We ran HSE06 on Pr at the La position in BiLa$_{3}$O$_{6}$ (#148) (site fraction 1/12) (remark: doubtful) and found that its theoretical widest gap near the Fermi level is 3.861 eV and its theoretical gap between filled and empty levels is 3.861 eV.

When Zn at the Li position (site 2 of 2) in YLi$_{2}$CsBr$_{6}$ (#1) (site fraction 1/6) is calculated with HSE06, the theoretical widest gap near the Fermi level is 2.812 eV, the theoretical gap between filled and empty levels is 1.369 eV, the net spin moment of the cell is 1 μB and the largest spin moment on one atom is 0.396 μB.

When RbNaMg2P2 (P4mm) is calculated with PBEsol+D3, the theoretical widest gap near the Fermi level is 1.198 eV and the theoretical gap between filled and empty levels is 1.198 eV.

When Ge at the Sn position in orthorhombic perovskite SnCdO$_{3}$ (site fraction 1/8) is calculated with ωB97X, the theoretical widest gap near the Fermi level is 7.442 eV and the theoretical gap between filled and empty levels is 7.442 eV. In the lab, undoped SnCdO3 (Pnma) shows a band gap of 3.0 eV (powder).

We ran HSE06 on a neutral Al vacancy (site 2 of 3) in GaAl5P6 (R3) (48-atom cell) and found that its theoretical widest gap near the Fermi level is 1.493 eV, its theoretical gap between filled and empty levels is 0.807 eV, its net spin moment of the cell is 3 μB and its largest spin moment on one atom is 0.372 μB.

When Cl at the S position in ZnBeS$_{2}$ (#115) (site fraction 1/16) is calculated with HSE06, the theoretical widest gap near the Fermi level is 3.610 eV and the theoretical gap between filled and empty levels is 0.000 eV.

We ran optB88-vdW on a neutral Mg antisite on the Al site in Al$_{2}$Mg$_{2}$Se$_{3}$Te$_{2}$ (#164) (63-atom simulation cell) and found that its theoretical widest gap near the Fermi level is 1.954 eV and its theoretical gap between filled and empty levels is 0.000 eV.

We ran HSE06 on Br at the O position in anatase TiO$_{2}$ (site fraction 1/20) and found that its theoretical widest gap near the Fermi level is 3.278 eV and its theoretical gap between filled and empty levels is 0.000 eV. Experimentally, undoped TiO2 (anatase, I41/amd) has a band gap of 3.23 eV.

We ran HSE06 on a neutral F vacancy in RbBiF6 (R-3) (24-atom cell) and found that its theoretical widest gap near the Fermi level is 3.203 eV, its theoretical gap between filled and empty levels is 1.791 eV, its net spin moment of the cell is 1 μB and its largest spin moment on one atom is 0.168 μB.

We ran PBEsol on Ir at the Pt position in BiInPt$_{2}$Ti$_{2}$ (#43) (site fraction 1/8) and found that its theoretical widest gap near the Fermi level is 0.675 eV and its theoretical gap between filled and empty levels is 0.000 eV.

We ran rVV10 on the neutral N vacancy (next to 1 C) in CoC$_{6}$N$_{6}$H$_{8}$O$_{2}$ (#12) (46-atom simulation cell) (remark: doubtful) and found that its theoretical widest gap near the Fermi level is 0.698 eV.

We ran DD-RSH-CAM on V substituting for Pt in Zr2SnPtS8 (P-3m1) (1 in 4) (remark: doubtful) and found that its theoretical widest gap near the Fermi level is 0.578 eV.

When Br substituting for S in Cu2GaAlS4 (I-42m) (1 in 16) is calculated with r2SCAN+D4, the theoretical widest gap near the Fermi level is 0.969 eV and the theoretical gap between filled and empty levels is 0.000 eV.

We ran DSH on GaZn$_{2}$AgO$_{4}$ (#121) and found that its theoretical widest gap near the Fermi level is 2.583 eV and its theoretical gap between filled and empty levels is 2.583 eV.

When Sn2Sb2STe4 (P-3m1) is calculated with HSE06, the theoretical widest gap near the Fermi level is 0.383 eV and the theoretical gap between filled and empty levels is 0.383 eV.

We ran DSH on I substituting for Cl in BaVO3Cl (Pnma) (1 in 8) and found that its theoretical widest gap near the Fermi level is 4.233 eV and its theoretical gap between filled and empty levels is 4.233 eV.